Calculations on Li4MoO5 (#87) with r2SCAN yield a formation energy from the elements of -2.24 eV atom⁻¹.

With HSE06, we obtain for half-Heusler LuPdSb (#216) a calculated lowest direct bandgap of 1.09 eV and a density of 9.79 g/cm3.

With r2SCAN+rVV10, we obtain for Sr2AsBr (#166) an atomic volume of 32.5 A^3/atom.

With HSE06, we obtain for Sr4HfTi3O12 (Cmmm) a magnetization M of 0.00 μ_B/atom.

With HSE06, we obtain for Tl5Nb2S4Cl9 (Immm) a calculated bandgap of 2.42 eV.

With a search for the first decomposition (r2SCAN+rVV10), in part estimated by learned potentials, we obtain for La6OsI10 (#2) a mass fraction released as I in the first step of 4.7 %.

With r2SCAN, we obtain for Li2FeGaO4 (#31) a formation energy from the elements of -2.04 eV atom⁻¹.

Calculations on Nd2O2(O2) (#12) with HSE06 (remark: 4f levels left out) yield a calculated bandgap of 5.18 eV.

With r2SCAN, we obtain for HfPt8 (#139) a formation energy from the elements of -0.56 eV atom⁻¹.

Calculations on BaFe2Cu4As2 (#123) with r2SCAN+rVV10 yield an atomic volume of 16.6 A^3/atom.

Calculations on NaGeO(AsO4) (#15) with PBEsol yield an atomic volume of 11.2 A^3/atom.

Calculations on KCaAs (#129) with HSE06 yield a formation energy from the elements of -0.94 eV atom⁻¹.

Calculations on molybdenum diphosphide (#36) with r2SCAN yield a B0 of 182 GPa. As measured, MoP2 (Cmc21) has a bulk modulus of 238 GPa (equation-of-state fit to compression data).

Calculations on LaAu3Si (#107) with r2SCAN yield an atomic volume of 21.0 A^3/atom.

Calculations on CdThV2O8 (#119) with r2SCAN+rVV10 yield a modulus of rigidity of 37 GPa and a Young's modulus (Y) of 103 GPa.

Calculations on KMnF6 (#12) with r2SCAN+U yield a calculated bandgap of 0.17 eV.

Calculations on K4Cu3Cl8 (#139) with r2SCAN+rVV10 yield a largest local moment of 0.38 μ_B, a volume magnetization μ0M of 0.00 T and an energy of the lowest non-ferromagnetic order relative to the ferromagnetic state of -6 meV per magnetic atom.

With r2SCAN+rVV10, we obtain for RbCdAs (#129) a density of 5.24 g/cm3, a ΔE vs. competing phases of -97 meV per atom and an E_coh of 2.28 eV atom⁻¹.

Calculations on LaNi2Al5 (Immm) with r2SCAN yield a modulus of rigidity of 67 GPa and a Young's modulus (Y) of 164 GPa.

Calculations on CsCa2Cl5 (#140) with HSE06 yield a calculated lowest direct bandgap of 6.46 eV.

Calculations on LiNbN2 (Fdd2) with r2SCAN+rVV10 yield an atomic volume of 10.1 A^3/atom.

Calculations on PrNi5 (#191) with r2SCAN yield a formation energy from the elements of -0.23 eV atom⁻¹. In the lab, it shows a formation enthalpy of -161 kJ/mol (298 K, aluminium solution calorimetry).

Calculations on La2Ru2Be3 (#164) with r2SCAN+rVV10 yield a calculated bandgap of 0.00 eV.

With r2SCAN+D4, we obtain for V2Pt3 (#25) (remark: the magnetic order is undecided) a largest local moment of 1.53 μ_B, a volume magnetization μ0M of 0.15 T and an absolute DOS spin polarization at EF of 19 %.